{"formula": "BiLa₄Pb₃Zr₄", "sg": "I4mm", "xc": "HSE", "volume [A^3/atom]": 30}
{"formula": "VW3CN3", "sg": "P-6m2", "xc": "PET-OMAD-S (machine-learned potential)", "volume [A^3/atom]": 10}
{"formula": "Sb (antimony)", "sg": "I4/mmm", "xc": "HSE", "volume [A^3/atom]": 27, "lab value": "Sb (R-3m): volume = 30.21 Å³/atom (299 K, diffraction)"}
{"formula": "NiRu₅", "sg": "P6̄m2", "xc": "r2SCAN+rVV10", "volume [A^3/atom]": 13}
{"formula": "InSiTe₃", "sg": "P3̄1m", "xc": "SevenNet-l3i5+D3(BJ) (machine-learned potential)", "volume [A^3/atom]": 31}
{"formula": "GaAl4As2N3", "sg": "C2", "xc": "GGA-PBEsol", "volume [A^3/atom]": 14}
{"formula": "BiNaSeTe", "sg": "R3m", "xc": "GGA-PBEsol", "volume [A^3/atom]": 29}
{"formula": "orthorhombic yttrium indium oxide", "xc": "GGA-PBEsol", "volume [A^3/atom]": 13, "lab value": "YInO3 (P63cm): volume = 13.86 Å³/atom (diffraction)"}
{"formula": "H₂O₃PRbS", "sg": "Cm", "xc": "r²SCAN", "volume [A^3/atom]": 15}
{"formula": "Se₃Sr₄Te", "sg": "P4/mmm", "xc": "SevenNet-l3i5 (machine-learned potential)", "volume [A^3/atom]": 33}
{"formula": "CdMgS₂", "sg": "R3m", "case": "+0.5% [0001] uniaxial strain", "xc": "WC", "volume [A^3/atom]": 24}
{"formula": "S₅TeTiV₂", "sg": "P3m1", "xc": "HSE06+D3(BJ)", "volume [A^3/atom]": 18}